Computed values

According to HSE, PbB2HfS6 (R-3, rhombohedral) has a volume of 22.1 Å^3/atom.
According to HSE, HfTi2N (Cmmm, orthorhombic) has a volume of 14.8 Å^3/atom.
At the PET-OMAD-S (machine-learned potential) level, SrAl2Te4 (P4/nbm, tetragonal) ((110) biaxial strain, ε = -1%) shows a volume of 31.4 Å^3/atom.
According to DFT-LDA, SrIn5 (P6/mmm, hexagonal) has a volume of 25.9 Å^3/atom.
At the HSE level, Ti3AuRh2 (P4/mmm, tetragonal) (remark: doubtful) shows a volume of 15.6 Å^3/atom.
According to r²SCAN+rVV10, Ba2LaBiO6 (Fm-3m) has a volume of 17.1 Å^3/atom.
According to HISS, MoZr2TiN4 (Cmmm, orthorhombic) has a volume of 10.7 Å^3/atom.
According to GGA-PBEsol, Mg3Y (Pm-3m, cubic) has a volume of 24.8 Å^3/atom.
At the r²SCAN level, SrZnO2 (Cmcm, orthorhombic) shows a volume of 13.9 Å^3/atom. When SrZnO2 (Pnma) is measured, the volume is 13.90 Å³/atom (diffraction).
At the GFN1-xTB (tight binding) level, Si5C (P-6m2, hexagonal) shows a volume of 18.3 Å^3/atom.
According to HSE, PdAu3Zn4 (P4/mmm, tetragonal) has a volume of 15.5 Å^3/atom.
At the PET-MAD-S 1.6 (machine-learned potential) level, orthorhombic LaTaO4 ((010) biaxial strain, ε = -3.6%) shows a volume of 13.1 Å^3/atom. Measurements on unstrained LaTaO4 (Cmc21) find a volume of 13.61 Å³/atom (diffraction).
At the GGA-PBEsol level, KBaLaWO6 (F-43m, cubic) shows a volume of 15.7 Å^3/atom.
According to GGA-PBEsol, Sc4Ga3N7 (R3m) has a volume of 10.4 Å^3/atom.
According to HSE, Sr3NF3 (P2_1/m, monoclinic) has a volume of 18.7 Å^3/atom.
At the GGA-PBEsol level, BaLiCu2 (R3m, rhombohedral) shows a volume of 22.1 Å^3/atom.
According to r²SCAN, In4GaP4Sb (Imm2) has a volume of 26.3 Å^3/atom.
At the r²SCAN+rVV10 level, VNi5 (C2/m, monoclinic) (ε_[001] = +0.5%, uniaxial) shows a volume of 10.6 Å^3/atom.
At the r²SCAN level, HfAl2Mn3 (P4/mmm) shows a volume of 15.4 Å^3/atom.
According to r²SCAN+rVV10, GeTiS2Se2 (P3m1, trigonal) has a volume of 21.2 Å^3/atom.
According to HSE12s, ScPt2Ga4 (R-3m, rhombohedral) has a volume of 16.6 Å^3/atom.
At the HSE level, InGa4As2Sb3 (R3m, rhombohedral) (ε_[0001] = -1.5%, uniaxial) shows a volume of 27.4 Å^3/atom.
At the r²SCAN+D3(BJ)-ATM level, Cs2TiI2Br4 (I4/mmm) shows a volume of 37.0 Å^3/atom.
At the r²SCAN+SOC level, TaRu3 (P63/mmc) shows a volume of 14.5 Å^3/atom.